Simulation summary

Formula	Symmetry	Case	Functional	Volume [Å³ per atom]	measured
Mn3Cu3CdAl5	P4mm	-	MACE-MPA-0 (machine-learned potential)	13.6	-
tetragonal F2 S1 Ta1	P4/mmm	-	PET-MAD-S 1.6 (machine-learned potential)	19.3	-
tetragonal hafnium tin oxide HfSnO$_4$	P$\bar{4}$m2	-	PBEsol	11.2	-
cubic lithium rhodium arsenide LiRh$_2$As	Fm$\bar{3}$m	-	PBEsol	12.6	-
rhombohedral Al1 As4 Ga6 P3	R3m	-1% biaxial strain in the (0001) plane	GFN1-xTB (tight binding)	22.7	-
trigonal Fe$_3$Co$_2$Mn intermetallic	P$\bar{3}$m1	+2% biaxial strain in the (10-10) plane	PBEsol	11.3	-
rhombohedral magnesium cadmium selenide MgCdSe$_2$	R3m	-	LDA	26.3	-
AgSbSe2	P3m1	-	r2SCAN	30.2	-
α-Fe	-	-	r2SCAN	11.7	volume 11.84 Å³/atom (diffraction)
cubic CoZrF$_6$	Fm$\bar{3}$m	+2% biaxial strain in the (110) plane	PBEsol	16.5	unstrained CoZrF6 (Fm-3m): volume 15.93 Å³/atom (diffraction)
cubic aluminum fluoride AlF$_3$	Pm$\bar{3}$m	+1.5% biaxial strain in the (111) plane	MACE-MPA-0 (machine-learned potential)	12.3	unstrained AlF3 (R-3c): volume 10.92 Å³/atom (diffraction)
MoZrS4	Cmmm	at 2 GPa	r2SCAN	20.6	-
orthorhombic nickel iron gallium oxide NiFeGaO$_4$	Imma	-	PBE+U	10.7	-
AuMg3	P-6m2	-	WC	20.4	AuMg3 (P-3c1): volume 19.73 Å³/atom (diffraction)
trigonal magnesium cadmium sulfide MgCdS$_2$	P3m1	-	PBE	24.5	-
rhombohedral Pb2 S1 Se1	R$\bar{3}$m	-	PBEsol	27.0	-